First-principles data

formula; space group; case; method; remark; calculated bandgap [eV]; experiment
rutile-type zirconium dioxide; -; -; HSE06; -; 5.2; ZrO2 (phase not stated): band gap 5.8 eV (gate oxide)
triclinic AsS2Te; P1; -; r²SCAN; -; 1.8; -
monoclinic Cs2GeSe4; C2/m; -; r2SCAN+rVV10; -; 2.0; -
monoclinic AsSb2Se2; C2/m; -; HSE06; -; 0.3; -
triclinic IrP3Si3; P1; -; HSE06; -; 1.5; IrP3Si3 (Cm): smallest direct gap 1.8 eV (powder, diffuse reflectance)
hexagonal HeHf36; P-6m2; spin-unpolarized; r²SCAN; -; 0.0; -
tetragonal BiLa4Pb2; I-42d; -; r2SCAN+rVV10; -; 0.0; -
orthorhombic O5Sc2Zr; Pnma; -; r²SCAN; -; 3.6; -
Mg4GeN4; P-1; -; HSE06; -; 2.7; -
alpha-gallium phosphate; -; -; r2SCAN+rVV10; -; 5.4; band gap 7.1 eV
Cs3GaSe3; P21/c; -; HSE06; -; 3.3; -
triclinic AgAsSe2; P-1; spin-unpolarized; r2SCANh; -; 0.8; AgAsSe2 (rocksalt (B1), Fm-3m): band gap 0.9 eV
cubic barium holmium tantalate (Ba2HoTaO6); Fm-3m; -; DD-r2SCANH; 4f levels left out; 6.0; -
monoclinic PRuS; P21/c; -; HSE06; -; 1.2; -
Pb5Zr3Ti2O15; Cm; -; HSE06; -; 3.9; -
cubic CaH6IrNa; F-43m; -; evGW0; -; 5.9; -